Calculated properties

- cubic Ta₃Sb in Pm3̄n, No. 223: GGA-PBE volume per atom 19 Å3/atom; vs experiment: volume = 18.24 Å³/atom (diffraction)